At the HISS level, CrGeF6 (space group #148) shows a mean atomic volume of 13.6 Å3/atom.
According to DFT-r2SCAN, Cd2SeTe (space group #160) (under uniaxial strain of -2% in the [0001] direction) has a mean atomic volume of 31.7 Å3/atom.
At the MACE-MPA-0 (machine-learned potential) level, LiPr2Se3H (space group #71) shows a mean atomic volume of 21.6 Å3/atom.
At the PET-OMat-S (machine-learned potential) level, BaCuGe3 (space group #107) shows a mean atomic volume of 21.8 Å3/atom.
According to PET-OMAD-S+D3(BJ) (machine-learned potential), Ba6ZrSe6S2 (space group I4/mmm) has a mean atomic volume of 33.5 Å3/atom.
At the DFT-PBEsol level, Hf2NbN (space group Cmmm) shows a mean atomic volume of 16.0 Å3/atom.
At the DFT (LDA) level, Ca4GeSe5 (space group I4) shows a mean atomic volume of 24.0 Å3/atom.
At the DFT-r2SCAN level, TiRu2Al3 (space group #6) shows a mean atomic volume of 14.7 Å3/atom.
At the DFT-HSE06 level, Ti2ZnAl3 (space group #166) shows a mean atomic volume of 15.5 Å3/atom.
According to r2SCAN+D3(BJ), KRbNa2Cd2Te4 (space group #21) has a mean atomic volume of 33.4 Å3/atom.
At the DFT-PBEsol level, Au3Zn (space group #65) shows a mean atomic volume of 16.4 Å3/atom. In experiments on Au3Zn (Cmce), the volume is 16.26 Å³/atom (diffraction).
At the HSE12+SOC level, YRh (space group #11) shows a mean atomic volume of 20.8 Å3/atom. As measured, YRh (Pm-3m) has a volume of 19.77 Å³/atom (diffraction).